Simulation summary

Calculations on PbO2 [Pnma] with r²SCAN yield a phonon band centre of 301 1/cm, a Debye temperature from the mean lattice vibrational frequency of 577 K, a maximum phonon gap of 31 1/cm, a zero-point energy (ZPE) of 56.0 meV/atom and a specific heat capacity at constant volume cV (T = 298 K) of 0.255 J/(g K). Calculations on KV₅S₈ [No. 8] with r²SCAN (remark: may be too low, without LO-TO splitting) yield a highest phonon frequency ω_max of 411 1/cm. Calculations on CdGeN₂ [No. 33] with r²SCAN yield a Cd rms displacement from equilibrium along a, ⟨u_a²⟩^(1/2), at 298 K of 0.081 Å, a root-mean-square displacement of cadmium atoms along b at 298 K of 0.076 Å, an rms displacement of Cd along c at 298 K of 0.079 Å, a Ge rms displacement from equilibrium along a, ⟨u_a²⟩^(1/2), at 298 K of 0.059 Å, a root-mean-square displacement of germanium atoms along b at 298 K of 0.058 Å and an rms displacement of Ge along c at 298 K of 0.058 Å. With r²SCAN, we obtain for θ-CuAl₂ [No. 140] a volumetric expansion from zero-point vibrations relative to the static lattice of 0.74 % of volume, a volume V at T = 300 K of 14.63 A^3/atom, a ρ(300 K) of 4.45 g cm⁻³, a static bulk modulus B0 of 114 GPa, a 0 K bulk modulus of 111 GPa and a 300 K bulk modulus of 107 GPa. When it is measured, the volume is 14.96 Å³/atom (diffraction), the density is 4.36 g/cm³ (θ) and the bulk modulus is 117 GPa (powder, equation of state fit).